{"formula": "tetragonal Ga2CaSiN4", "sg": "#121", "case": "(100) facet, 7.4 Å thin film", "xc": "r2SCAN meta-GGA", "calculated band gap [eV]": 0.4}
{"formula": "Ca3InGa", "sg": "Cmcm", "xc": "MACE-MPA-0 (machine-learned potential)", "lowest zone-centre optic mode frequency (negative when imaginary) [cm-1]": 27.53}
{"formula": "monoclinic Zn5Ir2La5", "sg": "#12", "case": "(100) facet, 11.5 Å thin film", "xc": "r²SCAN+D3(BJ)-ATM", "surface energy σ [J m⁻²]": 1.1}
{"formula": "orthorhombic ZnRb2Ge", "sg": "#63", "case": "(010) facet, 11.8 Å thin film", "xc": "r2SCAN meta-GGA", "mean nearest-neighbor separation [Å]": 2.934, "film thickness (nucleus to nucleus) [Å]": 11.82, "minimum interatomic distance [Å]": 2.368}
{"formula": "orthorhombic GaAl2In2P4As", "sg": "#44", "xc": "PET-OMAD-S (machine-learned potential)", "isotropic aggregate VP [km s⁻¹]": 5.390, "polycrystalline shear wave velocity [km s⁻¹]": 2.939, "elastic-constant Debye temperature TD [K]": 344.8}
{"formula": "CoFe2", "case": "(001) film, approx. thickness: 12 Å, orientation: {110} (parent cubic basis)", "xc": "DFT (PBEsol)", "lattice constant a [Å]": 2.787, "lattice parameter b [Å]": 3.970, "mean nearest-neighbor separation [Å]": 2.395, "separation of the outermost nuclei along the surface normal [Å]": 9.816}
{"formula": "tetragonal Al5Ni2TaTi2", "sg": "#127", "xc": "PET-OMat-S (machine-learned potential)", "cell volume per atom [A^3/atom]": 15}
{"formula": "LaO", "case": "(110) film, about 10 Å thick", "xc": "HSE06 hybrid DFT", "work function Φ [eV]": 2.3}
{"formula": "triclinic SnCdAg2Te2SSe", "sg": "#1", "xc": "mBJ", "strong optical absorption onset E_onset at 10 μm⁻¹ [eV]": 1.817, "R(589 nm) [%]": 24.45, "RI at 589 nm": 2.773, "k (589 nm)": 0.668, "RI at 193 nm": 1.807, "k (193 nm)": 1.772}
{"formula": "orthorhombic Ni2PdB", "sg": "#63", "case": "(001) facet, 10.0 Å thin film", "xc": "r2SCAN meta-GGA", "calculated band gap [eV]": 0.0}
{"formula": "hexagonal MoHfSi", "sg": "#189", "case": "(10-10) facet, 18.2 Å thin film", "xc": "DFT (PBEsol)", "electronic DOS in a window of about ±0.2 eV centered on the Fermi energy [states/eV per atom]": 0.891}
{"formula": "Ba3In4Ge2", "sg": "C2/m", "xc": "SOGGA", "electronic DOS in a window of about ±0.4 eV centered on the Fermi energy [states/eV per atom]": 0.354}
{"formula": "orthorhombic Zn4STe3", "sg": "#38", "case": "neutral interstitial tellurium, calculated in a cell of 32 atoms", "xc": "DD-RSH-CAM", "calculated width of the largest electronic gap close to EF [eV]": 2.150, "calculated HOMO-LUMO gap [eV]": 2.150}
{"formula": "YBiV2O8", "sg": "I-4m2", "case": "(100) surface, 7.2 Å film", "measured": "bulk Bi0.5Y0.5VO4 (alloy, I41/amd): band gap 2.7 eV (diffuse reflectance onset)", "xc": "LDA+U", "calculated band gap [eV]": 3.4}
{"formula": "rhombohedral Ga4PtRu3", "sg": "#166", "case": "(10-10) facet, 3.7 Å thin film", "xc": "vdW-DF2", "calculated band gap [eV]": 0.0}
{"formula": "TiNiAg", "sg": "I4mm", "case": "(110) surface, 6.7 Å film", "xc": "DFT (PBEsol)", "electronic DOS in a window of about ±0.2 eV centered on the Fermi energy [states/eV per atom]": 0.778}